Calculated properties

Within RPBE, Nb3V3Sn2 [R32] (+0.8% biaxial strain in the (0001) plane) is found to have a density of states within about 0.2 eV of the Fermi level of 1.285 states/eV per atom. Within PBEsol, Ba3P [P6_3/mcm] (P = 2 GPa) is found to have a density of states within about 0.2 eV of the Fermi level of 1.246 states/eV per atom. Experimentally, NaNiO2 (monoclinic Jahn-Teller distorted layered structure, C2/m) at ambient pressure has an ordered moment of 1 μB (powder, for Ni, neutron diffraction). Within SCAN, O3-sodium nickel oxide [R-3m] (P = 5 GPa) is found to have a density of states within about 0.2 eV of the Fermi level of 0.478 states/eV per atom, a mean Fermi velocity of 1.475 10⁵ m/s, a spin polarisation near the Fermi level of 100 % and a largest spin moment on one atom of 1.026 μB. Zn2VGe2 [Imm2] was studied in RPBE, where its density of states within about 0.2 eV of the Fermi level equals 0.278 states/eV per atom, its spin polarisation near the Fermi level equals -8.47 % and its largest spin moment on one atom equals 2.633 μB.